First-principles data

orthorhombic IrSi was studied in vdW-DF3-opt2, where its volume per atom equals 14.3 Å^3/atom. In the lab, it shows a volume of 13.99 Å³/atom (diffraction).
marcasite-type FeSe₂ (Pnnm, No. 58) was studied in B3LYP, where its second-order elastic constant C33 equals 182 GPa, its second-order elastic constant C44 equals 68.4 GPa and its second-order elastic constant C66 equals 96.5 GPa.
Within DFT-HSE06, CaMg₂Bi₂ (P3̄m1, No. 164) is found to have an a of 4.754 Å and a unit-cell parameter c of 7.697 Å. Measurements on it find a = 4.733, c = 7.678 Å (CaAl2Si2 type, trigonal, 300 K, neutron powder diffraction).
Within MACE-MPA-0 (a learned potential that was trained on PBE), at its own relaxed structure and not DFT's, CsCl-type GdRh is found to have an enthalpy of formation of -0.80 eV atom⁻¹. In the lab, it shows a formation enthalpy of -140 kJ/mol (298 K, high temperature calorimetry).
Within DFT-r2SCAN, anti-CdI2-type Ta₂C is found to have an enthalpy of formation of -0.70 eV atom⁻¹. In the lab, it shows a formation enthalpy of -48.5 kcal/mol, or -0.701 eV/atom (298 K).
Within HSEsol, eulytine-type Bi₄Ge₃O₁₂ is found to have a high-frequency dielectric constant ε_∞ of 3.97. In the lab, it shows an electronic permittivity of 4.335 (cubic eulytite, single crystal, 300 K, IR reflectivity).
Cu12Sb4S13 (I-43m) was studied in vdW-DF2, where its enthalpy of formation equals -0.32 eV atom⁻¹. Measurements on Cu12Sb4S13 (I-43m) find a formation enthalpy of -0.3323 eV/atom (powder, 298 K, EMF with a Cu+ solid electrolyte).
Within BLYP, CsTi3Bi5 (P6/mmm) is found to have an enthalpy of formation of -0.30 eV atom⁻¹.
Within optB86b-vdW, Ca4LaO(BO3)3 (Cm) is found to have a modulus of elasticity in shear (isotropic) of 39.2 GPa, a polycrystalline Young's modulus E of 104 GPa, an isotropic Poisson's ratio of 0.327, a second-order elastic constant C11 of 154 GPa, a second-order elastic constant C12 of 66.6 GPa and a second-order elastic constant C13 of 83.3 GPa.
Within BEEF-vdW, FeB-type TiB is found to have a magnetic moment per atom of 0.00 μB/atom.
Within optB86b-vdW, half-Heusler TiCoSb is found to have a Ti spin moment of 0.00 μ_B and a Co spin moment of 0.00 μ_B.
Within rVV10, Li₂MoO₃(TeO₃) (P2₁/c, No. 14) is found to have an a of 5.409 Å, a b lattice parameter of 13.225 Å, a unit-cell parameter c of 8.480 Å and a unit cell parameter beta of 124.90 °.
Within HSE06 with spin-orbit coupling, Rb₃Ta₂AsS₁₁ (Cc, No. 9) (structure relaxed with r2SCAN+rVV10) is found to have a calculated direct band gap of 2.83 eV. Experiment gives Rb3Ta2AsS11 (Cc) an optical gap of 2.21 eV (powder, electronic absorption spectroscopy).
Within r2SCAN+rVV10, half-Heusler ZrNiSn (F4̄3m, No. 216) is found to have an enthalpy of formation of -0.77 eV atom⁻¹.
ZnMoO4 (P-1) was studied in BLYP, where its volume per atom equals 15.8 Å^3/atom. Experiment gives it a volume of 14.27 Å³/atom (diffraction).
KGaSnSe₄ (I222, No. 23) was studied in DFT-PBEsol, where its volume per atom equals 30.5 Å^3/atom.